According to DFT-HSE06, monoclinic K3Pm2BiSe6 in C2/m, #12 (remark: 4f levels left out) has a theoretical least direct gap of 3.42 eV.

At the DFT-r2SCAN level, half-Heusler ScNiSb in F-43m shows a theoretical least direct gap of 1.33 eV and a theoretical band gap with spin-orbit coupling of 0.33 eV. Experimentally, it has a band gap of 0.38 eV (Arrhenius fit of resistivity).

At the r²SCAN+rVV10 level, orthorhombic SrBiS3 in P2_12_12_1, #19 shows a theoretical least direct gap of 0.99 eV and a theoretical band gap with spin-orbit coupling of 0.70 eV.

At the DFT-HSE06 level, H2S in I41/acd shows a theoretical least direct gap of 4.58 eV and a theoretical band gap with spin-orbit coupling of 4.44 eV.

According to DFT-HSE06, monoclinic Li2Fe3(P2O7)2 in P2_1/c, #14 has a theoretical least direct gap of 4.00 eV.

According to DFT-HSE06, rhombohedral LaCuPCl in R-3m, #166 has a theoretical least direct gap of 1.80 eV and a theoretical band gap with spin-orbit coupling of 1.40 eV.

According to GW (G₀W₀@r²SCAN), orthorhombic BaLa2NiO5 in Immm, #71 has a theoretical least direct gap of 3.13 eV, a theoretical band gap with spin-orbit coupling of 3.02 eV, a quasiparticle weight at valence top of 0.69 and a quasiparticle weight at conduction bottom of 0.82.

At the DFT-HSE06 level, monoclinic AgBiCuF6 in C2/c, #15 shows a theoretical least direct gap of 3.43 eV and a theoretical band gap with spin-orbit coupling of 3.36 eV.